{"formula": "WTiMgO6", "sg": "P3, trigonal", "xc": "DFT-r2SCAN", "atomic volume [Å3/atom]": 10.5}
{"formula": "Ru4VTiGe2", "sg": "R-3m, rhombohedral", "xc": "DFT-r2SCAN", "atomic volume [Å3/atom]": 13.6}
{"formula": "RuFe", "sg": "P63/mmc, hexagonal", "xc": "DFT-r2SCAN", "atomic volume [Å3/atom]": 12.9}
{"formula": "ZrB", "sg": "Cmcm", "xc": "DFT-r2SCAN", "atomic volume [Å3/atom]": 13.5}
{"formula": "SrCaSi2F12", "sg": "P-42m", "xc": "DFT-r2SCAN", "atomic volume [Å3/atom]": 11.9}
{"formula": "VSbO4Se", "sg": "P2, monoclinic", "xc": "r2SCAN+U+rVV10", "atomic volume [Å3/atom]": 14.5}
{"formula": "Ru3CrSi2", "sg": "P-3m1, trigonal", "xc": "DFT-r2SCAN", "atomic volume [Å3/atom]": 12.6}
{"formula": "GaNiMn2", "sg": "P4/nmm, tetragonal", "xc": "DFT-r2SCAN", "atomic volume [Å3/atom]": 12.9}
{"formula": "Zn3BN3", "sg": "I-43m, cubic", "xc": "DFT-r2SCAN", "atomic volume [Å3/atom]": 11.5}
{"formula": "Nb2Ba3O8", "sg": "C2/c, monoclinic", "measured": "Nb2Ba3O8 (R-3m): volume = 17.29 Å³/atom (diffraction)", "xc": "DFT-r2SCAN", "atomic volume [Å3/atom]": 17.4}
{"formula": "Sn2AuSiAs3", "sg": "P-1, triclinic", "xc": "r2SCAN+rVV10", "atomic volume [Å3/atom]": 24.3}
{"formula": "CuNbSiSb", "sg": "Cmcm, orthorhombic", "xc": "r2SCAN+rVV10", "atomic volume [Å3/atom]": 16.5}